According to r²SCAN+rVV10, trigonal AgSb2SnTe5 in P3m1, trigonal has an energy above competing phases of 71 meV/atom and a states at Fermi level of 0.48 per eV per atom.
At the r2SCAN meta-GGA level, hexagonal zirconium tantalum boride (ZrTa2B6) in P6/mmm, hexagonal shows a volume of 9.4 Å³ per atom.
According to our DFT code (PBE), Al2Ga2AsSb3 on Ga3InAs4 at +1% strain, cation first (remark: positive if it keeps its carrier in the second material) has a valence band offset of -0.390 eV and a conduction band offset of 0.344 eV.
According to r²SCAN with spin-orbit coupling, ΔSCF scaled to measurement, monoclinic BaGe2KO7Sc in Cc, monoclinic (ion: Pb2+) has an energy of Pb²⁺'s A band in absorption of 4.85 eV.
According to VASP (PBE), F on Si(111) at +0.45% strain has a grafting energy of -0.846 eV per site.
At the r2SCAN meta-GGA level, 1T-silicon(IV) sulfide in P-3m1, trigonal shows a volume of 19.4 Å³ per atom. Measurements on SiS2 (I-42d) find a volume of 21.34 Å³/atom (diffraction).
According to r2SCAN meta-GGA, the (310) surface plane of cubic WAl12 intermetallic in Im-3, cubic has a work function of 4.22 eV.
According to r2SCAN meta-GGA, tetragonal potassium aluminum selenide (KAlSe2) in I-42d, tetragonal has a formation energy of -1.30 eV per atom.